With B3LYP, we obtain for CdKCl2Br [P4/mmm] a cell volume per atom of 31 Å³/atom.
Calculations on the barium strontium arsenide BaSr8As6 [R-3] with DFT (PBEsol) yield a formation energy of -1.1 eV per atom.
Calculations on the zinc tantalum oxide ZnTa2O6 [P4_2/mnm] with DFT (r2SCAN) yield a lattice parameter along the a axis of 4.739 Å, a unit cell dimension c of 9.189 Å, a crystal density of 8.420 g/cc and a mean distance to the closest neighbouring atom of 1.993 Å.
Calculations on LiAgIn2Se2S2 [C2] with HSE12s yield a longitudinal sound velocity vl (polycrystalline) of 3.765 km/s, a transverse elastic wave velocity in the polycrystal of 1.910 km/s and a θD from elastic constants of 216.8 K.
Calculations on the potassium rubidium thallium chloride KRb2TlCl6 [R-3] with WC yield a shear modulus (VRH average) of 3.98 GPa, an isotropic Young's modulus in the Voigt–Reuss–Hill (VRH) scheme of 11.13 GPa, a transverse elastic wave velocity in the polycrystal of 1.100 km/s and a θD from elastic constants of 117.2 K.
Calculations on gamma-CuTi [P4/nmm] (biaxially strained by +1.5% in the (110) plane) with DFT (PBEsol) yield a cell volume per atom of 14 Å³/atom. Experiment gives unstrained CuTi (P4/nmm) a volume of 14.22 Å³/atom (diffraction).
With r2SCAN+D3(BJ), we obtain for La2SeF2Cl2 [R-3m] a formation energy of -3.4 eV per atom.
Calculations on LaPd4Zn [F-43m] with DFT (r2SCAN) yield a formation energy of -0.6 eV per atom.
With DFT (r2SCAN), we obtain for RbNaI2O6 [Pm] a cell volume per atom of 18 Å³/atom.
With PET-OMat-S (machine-learned potential), we obtain for the tantalum molybdenum tungsten carbide Ta2MoWC3 [R3m] an incompressibility of 281 GPa.
With PET-OMAD-S (machine-learned potential), we obtain for A15 V3Ge (uniaxial strain ∥ [001]: -0.5%) an E_strained − E_unstrained of 0.200 meV/atom and an axial stress under uniaxial loading (tensile positive) of -1.030 GPa.
With DFT (r2SCAN), we obtain for the titanium arsenide TiAs [P6_3/mmc] ([11-20] axis strained by +4.5%, remaining dimensions unchanged) an electronic density of states near the Fermi level (within about 0.2 eV) of 0.512 states/eV per atom, an E_strained − E_unstrained of 20.84 meV/atom and an axial stress under uniaxial loading (tensile positive) of 8.242 GPa.
Calculations on the lanthanum palladium arsenide LaPd2As2 [Fmmm] with HISS+SOC yield an electronic density of states near the Fermi level (within about 0.4 eV) of 0.229 states/eV per atom.
With DFT (r2SCAN), we obtain for the magnesium silver tin sulfide MgAg2SnS4 [P-42m] (biaxially strained by -3% in the (001) plane) (remark: without LO-TO splitting) a highest Γ-point phonon frequency of 372 cm⁻¹.
With DFT (r2SCAN), we obtain for SnRb2TeO6 [R3] a formation energy of -1.6 eV per atom.
With rVV10, we obtain for the lithium thorium bromide Li2ThBr6 [P-31m] a cell volume per atom of 29 Å³/atom.
With DFT (PBEsol), we obtain for the yttrium phosphide YP5 [P2_1/m] (uniaxial strain ∥ [010]: +0.8%) a min. optical phonon freq. at Γ (imag. as negative) of 104.5 cm⁻¹.
Calculations on the Zr-Ti-Au compound Zr2TiAu [P4/mmm] (biaxially strained by -1.6% in the (100) plane) with PET-OMat-S (machine-learned potential) (remark: without LO-TO splitting) yield a highest Γ-point phonon frequency of 250 cm⁻¹.
With PET-OMat-S (machine-learned potential), we obtain for ordered Mg0.5Zn0.5SnAs2 [I-4] a cell volume per atom of 27 Å³/atom.
Calculations on the Mg-La-Y-Al compound MgLaYAl [F-43m] with DFT (r2SCAN) yield an electronic density of states near the Fermi level (within about 0.2 eV) of 0.582 states/eV per atom, a Fermi-surface average of vF of 3.311 10⁵ m/s, a shear modulus (VRH average) of 33.46 GPa, an isotropic Young's modulus in the Voigt–Reuss–Hill (VRH) scheme of 81.86 GPa, a single-crystal elastic constant C11 of 71.19 GPa and a single-crystal elastic constant C12 of 38.31 GPa.
With DFT (r2SCAN), we obtain for CuNa2SiS2Se2 [Fmm2] a cell volume per atom of 24 Å³/atom.
With DFT (PBEsol), we obtain for Zn4SnGeO8 [F-43m] a min. optical phonon freq. at Γ (imag. as negative) of 94.90 cm⁻¹, an average lattice thermal conductivity at 300 K of 7.272 W m-1 K-1 and a directionally averaged lattice thermal conductivity at 300 K without isotope scattering of 7.367 W m-1 K-1.
With B3LYP, we obtain for ordered In0.8Al0.2N [I-4m2] a calculated band gap Eg of 1.5 eV.
Calculations on the Ir-Ni compound Ir5Ni [P4/mmm] with SevenNet-0 (machine-learned potential) yield a formation energy of 0.0 eV per atom.
Calculations on the Ti-In-Sn compound Ti6InSn [Pm-3] with DFT (PBEsol) yield an electronic density of states near the Fermi level (within about 0.2 eV) of 1.513 states/eV per atom, a shear modulus (VRH average) of 47.45 GPa, an isotropic Young's modulus in the Voigt–Reuss–Hill (VRH) scheme of 125.9 GPa, a single-crystal elastic constant C11 of 209.7 GPa, a single-crystal elastic constant C12 of 76.60 GPa and a single-crystal elastic constant C44 of 37.73 GPa.
With DFT (r2SCAN), we obtain for the barium niobium oxide Ba2Nb2O7 [C2/m] a cell volume per atom of 20 Å³/atom.
With DFT (LDA), we obtain for TaVIr2 [I-4m2] an electronic density of states near the Fermi level (within about 0.2 eV) of 0.893 states/eV per atom and a Fermi-surface average of vF of 3.423 10⁵ m/s.
Calculations on Ge4Sn3C [Pm] with DFT (r2SCAN) yield a formation energy of 0.3 eV per atom.
With PET-OMAD-S (machine-learned potential), we obtain for the calcium silver copper sulfide Ca2AgCuS4 [C2/m] (remark: without LO-TO splitting) a highest Γ-point phonon frequency of 309 cm⁻¹.
Calculations on Hg4STe3 [P3m1] with PBEsol+U yield a calculated band gap Eg of 0.0 eV.
Calculations on ordered Sr0.5Ca0.5O [P4/mmm] with WC (remark: doubtful: it includes the strain energy of another functional's geometry) yield a ΔH_mix relative to SrO (Fm-3m) and CaO (Fm-3m) of 50.19 meV/atom.
Calculations on Bi3K3Te2SSe3 [Cm] with DFT (PBEsol) yield a cell volume per atom of 31 Å³/atom.